{"formula": "BaMn2O3", "sg": "Immm", "xc": "HSE06", "largest local moment [μ_B]": 4.03, "volume magnetization μ_0M [T]": 0.00, "energy gain of the FM state over the most stable alternative spin configuration [meV per magnetic atom]": -91, "experiment": "ordered moment = 4.7 μB (for Mn, roughly, at 3 K, by neutron diffraction, on a powder)"}
{"formula": "Mn3Al4", "sg": "I4/mmm", "xc": "revTPSS", "E_form [eV atom⁻¹]": -0.20}
{"formula": "LuPt₂Si", "sg": "Pnma", "xc": "r2SCAN", "net magnetization [μB per atom]": 0.00}
{"formula": "ZrVSi", "sg": "P4/nmm", "case": "(001) surface plane", "xc": "the study of adsorption in HSE06+D4 (starting from r²SCAN's structures)", "O adsorption energy (HSE06+D4) [eV]": -1.79}
{"formula": "Zr₂RuAl₃", "sg": "P6₃/mmc", "xc": "r2SCAN", "E_form [eV atom⁻¹]": -0.69}
{"formula": "HoTiTaO₆", "sg": "P2₁/c", "xc": "r2SCAN", "modulus of elasticity in shear [GPa]": 85, "tensile modulus [GPa]": 220}
{"formula": "1T''-niobium ditelluride", "case": "(20-1) surface plane", "xc": "the study of adsorption in HSE06+D4 (starting from r²SCAN+rVV10's structures)", "H adsorption energy (HSE06+D4) [eV]": 0.16}
{"formula": "brannerite-type MnV2O6", "sg": "C2/m", "xc": "r2SCAN", "bulk modulus B_0 [GPa]": 74}
{"formula": "SrRu₂Ge₂B", "sg": "P4/mmm", "xc": "r2SCAN", "net magnetization [μB per atom]": 0.00}
{"formula": "CuSbS₃", "sg": "P2₁/c", "case": "V_Sb× center, in the antimony-rich limit", "xc": "r²SCAN+rVV10", "formation energy E_f [eV]": 1.36}
{"formula": "Ba₂Sr₆Ni", "sg": "Fm-3m", "xc": "PBEsol", "bulk modulus B_0 [GPa]": 13}
{"formula": "hexagonal neodymium(III) oxide", "xc": "HSE06", "remark": "4f levels left out", "theoretical smallest valence-to-conduction band separation at the same k-point [eV]": 5.66, "theoretical energy gap including spin-orbit interaction [eV]": 5.25, "experiment": "band gap = 4.8 eV; Nd2O3 (Ia-3): optical gap = 4.8 eV (give or take 0.1, at an unstated temperature, by spectroscopic ellipsometry, on an epitaxial film)"}
{"formula": "Zr₃Si₂", "sg": "P4/mbm", "xc": "r2SCAN", "bulk modulus B_0 [GPa]": 137}
{"formula": "CeCoGe", "sg": "P4/nmm", "xc": "r2SCAN", "V/N [Å^3/atom]": 19.6, "experiment": "volume = 19.90 Å³/atom (diffraction)"}
{"formula": "ordered In₀.₅GaAl₀.₅O₃", "sg": "C2/c", "case": "(110) surface plane", "xc": "r2SCAN", "surface energy per unit area [J m-2]": 1.13}
{"formula": "Ba₃Sn₅", "sg": "Cmcm", "xc": "PBEsol", "bulk modulus B_0 [GPa]": 34}
{"formula": "Hf₂GeSb₃", "sg": "P-4m2", "xc": "r²SCAN+rVV10", "modulus of elasticity in shear [GPa]": 53, "tensile modulus [GPa]": 135}
{"formula": "V2SiO5", "sg": "P-1", "case": "(011) surface", "xc": "r2SCAN", "surface energy per unit area [J m-2]": 1.33}
{"formula": "A-type Y2O3", "sg": "P-3m1", "xc": "derived from HSE06, and from the study of self-trapping (r²SCAN, with the carrier's self-interaction removed), with any spin-orbit correction", "theoretical E_g (incl. any SOC shift) − small electron polaron level depth [eV]": 4.39}
{"formula": "SrPdGe₃", "sg": "I4mm", "xc": "r2SCAN", "theoretical band gap [eV]": 0.00, "experiment": "band gap = 0 eV (BaNiSn3 type, a metal, no gap)"}
{"formula": "CsSbF₆ (cesium hexafluoroantimonate)", "sg": "R-3", "xc": "r²SCAN+rVV10", "bulk modulus B_0 [GPa]": 19}
{"formula": "β-zirconium monosilicide", "sg": "Cmcm", "case": "(010) surface plane, slab: large", "xc": "RPBE", "H adsorption energy (RPBE) [eV]": -0.29, "DFT-RPBE OH adsorption energy [eV]": -1.458, "ΔE_H* − ΔE_OH* from RPBE [eV]": 1.17}
{"formula": "ordered CdGe₀.₅Si₀.₅P₂", "sg": "I-4", "case": "Pᵢ center", "xc": "the study of a defect in DD-RSH-CAM (with r²SCAN's lattice and size correction)", "E_C − E_D (DD-RSH-CAM) [eV]": 1.04, "E_A − E_VBM of the defect (DD-RSH-CAM) [eV]": 1.48, "min(E_T − E_V, E_C − E_T) for the deepest defect level in DD-RSH-CAM [eV]": 1.04}
{"formula": "Ag₃TaS₄", "sg": "P-43m", "xc": "r2SCAN", "V/N [Å^3/atom]": 28.1}
{"formula": "Zr2Zn3Ga", "sg": "R-3m", "case": "(11-23) surface", "xc": "r2SCAN", "work function φ [eV]": 3.96}
{"formula": "LaMgGeSi", "sg": "I4₁/amd", "case": "Clᵢ center", "xc": "r2SCAN", "binding energy for single-Cl insertion [eV]": 1.91, "change in cell volume induced by one extra chlorine atom [Å^3]": 15.3, "change in total magnetization of the cell upon insertion of one Cl atom [μ_B]": 0.00}
{"formula": "calcite-type gallium borate", "sg": "R-3c", "xc": "HSE06 (on a learned potential's structures, which DFT didn't relax again where its forces were small, with any size correction from that potential's own relaxations, and in HSE06's lattice)", "HSE06 migration barrier of interstitial H along the lowest-energy path [eV]": 0.74}
{"formula": "Ti₂Cr₂C₃", "sg": "R-3m", "xc": "r2SCAN", "modulus of elasticity in shear [GPa]": 83, "tensile modulus [GPa]": 212}
{"formula": "Ti₂VPd", "sg": "Fm-3m", "xc": "r2SCAN", "V/N [Å^3/atom]": 15.4}
{"formula": "Ag₂MgSiTe₄", "sg": "I-42m", "case": "vanadium at the Si position", "xc": "the study of a defect (r²SCAN+rVV10, against HSE06's band edges)", "defect formation energy (DFE) with E_F at the center of the band gap, under defect-favoring growth conditions [eV]": 1.02}
{"formula": "Mg₄PtCu", "sg": "I422", "case": "(312) surface plane", "xc": "r2SCAN", "surface energy per unit area [J m-2]": 1.12}
{"formula": "SiAs₂Se₄", "sg": "Cm", "xc": "HSE06", "theoretical smallest valence-to-conduction band separation at the same k-point [eV]": 0.67, "theoretical energy gap including spin-orbit interaction [eV]": 0.46}